Formula	Space group	Method	Remark	Result	lab value
stannite Cu$_{2}$CdGeTe$_{4}$	-	r2SCAN+rVV10	-	lattice contribution to the thermal conductivity along a at 300 K (Boltzmann transport, r2SCAN functional) 5.54 W/m·K; r2SCAN lattice thermal conductivity κ$_{L}$ in the b direction at 300 K from the phonon Boltzmann equation 5.54 W/m·K; c-axis κ$_{lat}$ at 300 K from first-principles Boltzmann transport (r²SCAN) 4.33 W/m·K; phonon mean free path at which the normalized cumulative κ$_{L}$ reaches 0.5 (BTE with r2SCAN, T = 300 K) 100.5 nm; Tr(κ$_{L}$)/3 of the isotopically pure material at 300 K (BTE, r2SCAN functional) 5.21 W/m·K; four-phonon (4ph) share of scattering among the phonons responsible for heat transport at 300 K from the Peierls–Boltzmann equation in r2SCAN 18.0 %	-
MgBe2S3	Cc	r2SCAN	-	lattice contribution to the thermal conductivity along a at 300 K (Boltzmann transport, r2SCAN functional) 22.37 W/m·K; r2SCAN lattice thermal conductivity κ$_{L}$ in the b direction at 300 K from the phonon Boltzmann equation 22.10 W/m·K; c-axis κ$_{lat}$ at 300 K from first-principles Boltzmann transport (r²SCAN) 22.26 W/m·K; phonon mean free path at which the normalized cumulative κ$_{L}$ reaches 0.5 (BTE with r2SCAN, T = 300 K) 120.2 nm; Tr(κ$_{L}$)/3 of the isotopically pure material at 300 K (BTE, r2SCAN functional) 22.73 W/m·K; four-phonon (4ph) share of scattering among the phonons responsible for heat transport at 300 K from the Peierls–Boltzmann equation in r2SCAN 4.1 %	-
AlAsO4	I-4	r2SCAN	-	lattice contribution to the thermal conductivity along a at 300 K (Boltzmann transport, r2SCAN functional) 8.39 W/m·K; r2SCAN lattice thermal conductivity κ$_{L}$ in the b direction at 300 K from the phonon Boltzmann equation 8.39 W/m·K; c-axis κ$_{lat}$ at 300 K from first-principles Boltzmann transport (r²SCAN) 5.42 W/m·K; phonon mean free path at which the normalized cumulative κ$_{L}$ reaches 0.5 (BTE with r2SCAN, T = 300 K) 13.7 nm; Tr(κ$_{L}$)/3 of the isotopically pure material at 300 K (BTE, r2SCAN functional) 7.40 W/m·K; four-phonon (4ph) share of scattering among the phonons responsible for heat transport at 300 K from the Peierls–Boltzmann equation in r2SCAN 43.9 %	-
ordered In$_{0.875}$Ga$_{0.125}$P	#216	r2SCAN+rVV10	-	lattice contribution to the thermal conductivity along a at 300 K (Boltzmann transport, r2SCAN functional) 42.55 W/m·K; r2SCAN lattice thermal conductivity κ$_{L}$ in the b direction at 300 K from the phonon Boltzmann equation 42.55 W/m·K; c-axis κ$_{lat}$ at 300 K from first-principles Boltzmann transport (r²SCAN) 42.55 W/m·K; phonon mean free path at which the normalized cumulative κ$_{L}$ reaches 0.5 (BTE with r2SCAN, T = 300 K) 481.2 nm; Tr(κ$_{L}$)/3 of the isotopically pure material at 300 K (BTE, r2SCAN functional) 43.08 W/m·K; four-phonon (4ph) share of scattering among the phonons responsible for heat transport at 300 K from the Peierls–Boltzmann equation in r2SCAN 25.1 %	-
ordered In$_{0.5}$Ga$_{0.5}$Te	#8	r2SCAN+rVV10	-	lattice contribution to the thermal conductivity along a at 300 K (Boltzmann transport, r2SCAN functional) 1.38 W/m·K; r2SCAN lattice thermal conductivity κ$_{L}$ in the b direction at 300 K from the phonon Boltzmann equation 6.05 W/m·K; c-axis κ$_{lat}$ at 300 K from first-principles Boltzmann transport (r²SCAN) 1.79 W/m·K; phonon mean free path at which the normalized cumulative κ$_{L}$ reaches 0.5 (BTE with r2SCAN, T = 300 K) 46.1 nm; Tr(κ$_{L}$)/3 of the isotopically pure material at 300 K (BTE, r2SCAN functional) 3.25 W/m·K; four-phonon (4ph) share of scattering among the phonons responsible for heat transport at 300 K from the Peierls–Boltzmann equation in r2SCAN 9.5 %	-
Sc$_{2}$PdB$_{3}$C$_{3}$Bi	#174	r2SCAN	without scattering by electrons	lattice contribution to the thermal conductivity along a at 300 K (Boltzmann transport, r2SCAN functional) 29.52 W/m·K; r2SCAN lattice thermal conductivity κ$_{L}$ in the b direction at 300 K from the phonon Boltzmann equation 29.52 W/m·K; c-axis κ$_{lat}$ at 300 K from first-principles Boltzmann transport (r²SCAN) 2.39 W/m·K; Tr(κ$_{L}$)/3 of the isotopically pure material at 300 K (BTE, r2SCAN functional) 25.41 W/m·K; largest eigenvalue of κ$_{lat}$ (r2SCAN, phonon BTE, T = 300 K) 29.52 W/m·K	-
BePt$_{4}$S$_{5}$	#84	r2SCAN	-	lattice contribution to the thermal conductivity along a at 300 K (Boltzmann transport, r2SCAN functional) 22.26 W/m·K; r2SCAN lattice thermal conductivity κ$_{L}$ in the b direction at 300 K from the phonon Boltzmann equation 22.26 W/m·K; c-axis κ$_{lat}$ at 300 K from first-principles Boltzmann transport (r²SCAN) 16.16 W/m·K; phonon mean free path at which the normalized cumulative κ$_{L}$ reaches 0.5 (BTE with r2SCAN, T = 300 K) 235.3 nm; Tr(κ$_{L}$)/3 of the isotopically pure material at 300 K (BTE, r2SCAN functional) 20.40 W/m·K; four-phonon (4ph) share of scattering among the phonons responsible for heat transport at 300 K from the Peierls–Boltzmann equation in r2SCAN 6.0 %	-
GaAlN2	P3m1	r2SCAN	-	lattice contribution to the thermal conductivity along a at 300 K (Boltzmann transport, r2SCAN functional) 213.18 W/m·K; r2SCAN lattice thermal conductivity κ$_{L}$ in the b direction at 300 K from the phonon Boltzmann equation 213.18 W/m·K; c-axis κ$_{lat}$ at 300 K from first-principles Boltzmann transport (r²SCAN) 132.79 W/m·K; phonon mean free path at which the normalized cumulative κ$_{L}$ reaches 0.5 (BTE with r2SCAN, T = 300 K) 526.7 nm; Tr(κ$_{L}$)/3 of the isotopically pure material at 300 K (BTE, r2SCAN functional) 199.84 W/m·K; four-phonon (4ph) share of scattering among the phonons responsible for heat transport at 300 K from the Peierls–Boltzmann equation in r2SCAN 3.0 %	-
Mg$_{2}$Sn$_{2}$As$_{3}$P	#5	r2SCAN+rVV10	-	lattice contribution to the thermal conductivity along a at 300 K (Boltzmann transport, r2SCAN functional) 12.70 W/m·K; r2SCAN lattice thermal conductivity κ$_{L}$ in the b direction at 300 K from the phonon Boltzmann equation 11.45 W/m·K; c-axis κ$_{lat}$ at 300 K from first-principles Boltzmann transport (r²SCAN) 11.24 W/m·K; phonon mean free path at which the normalized cumulative κ$_{L}$ reaches 0.5 (BTE with r2SCAN, T = 300 K) 197.5 nm; Tr(κ$_{L}$)/3 of the isotopically pure material at 300 K (BTE, r2SCAN functional) 12.24 W/m·K; four-phonon (4ph) share of scattering among the phonons responsible for heat transport at 300 K from the Peierls–Boltzmann equation in r2SCAN 9.5 %	-
ZnSc$_{2}$O$_{4}$ spinel	-	r2SCAN	-	lattice contribution to the thermal conductivity along a at 300 K (Boltzmann transport, r2SCAN functional) 15.31 W/m·K; r2SCAN lattice thermal conductivity κ$_{L}$ in the b direction at 300 K from the phonon Boltzmann equation 15.31 W/m·K; c-axis κ$_{lat}$ at 300 K from first-principles Boltzmann transport (r²SCAN) 15.31 W/m·K; phonon mean free path at which the normalized cumulative κ$_{L}$ reaches 0.5 (BTE with r2SCAN, T = 300 K) 97.8 nm; Tr(κ$_{L}$)/3 of the isotopically pure material at 300 K (BTE, r2SCAN functional) 15.48 W/m·K; four-phonon (4ph) share of scattering among the phonons responsible for heat transport at 300 K from the Peierls–Boltzmann equation in r2SCAN 5.2 %	-
CoRu3Sb9Te3	R-3	r2SCAN	-	lattice contribution to the thermal conductivity along a at 300 K (Boltzmann transport, r2SCAN functional) 9.80 W/m·K; r2SCAN lattice thermal conductivity κ$_{L}$ in the b direction at 300 K from the phonon Boltzmann equation 9.80 W/m·K; c-axis κ$_{lat}$ at 300 K from first-principles Boltzmann transport (r²SCAN) 10.52 W/m·K; phonon mean free path at which the normalized cumulative κ$_{L}$ reaches 0.5 (BTE with r2SCAN, T = 300 K) 195.8 nm; Tr(κ$_{L}$)/3 of the isotopically pure material at 300 K (BTE, r2SCAN functional) 10.21 W/m·K; four-phonon (4ph) share of scattering among the phonons responsible for heat transport at 300 K from the Peierls–Boltzmann equation in r2SCAN 2.6 %	-
ordered In$_{0.25}$Ga$_{0.75}$N	#31	r2SCAN	-	lattice contribution to the thermal conductivity along a at 300 K (Boltzmann transport, r2SCAN functional) 76.75 W/m·K; r2SCAN lattice thermal conductivity κ$_{L}$ in the b direction at 300 K from the phonon Boltzmann equation 67.63 W/m·K; c-axis κ$_{lat}$ at 300 K from first-principles Boltzmann transport (r²SCAN) 82.39 W/m·K; phonon mean free path at which the normalized cumulative κ$_{L}$ reaches 0.5 (BTE with r2SCAN, T = 300 K) 392.5 nm; Tr(κ$_{L}$)/3 of the isotopically pure material at 300 K (BTE, r2SCAN functional) 82.77 W/m·K; four-phonon (4ph) share of scattering among the phonons responsible for heat transport at 300 K from the Peierls–Boltzmann equation in r2SCAN 4.0 %	In0.25Ga0.75N (alloy, P63mc): thermal conductivity = 2.8 W/(m K) (film, 608 nm, 295 K, time-domain thermoreflectance)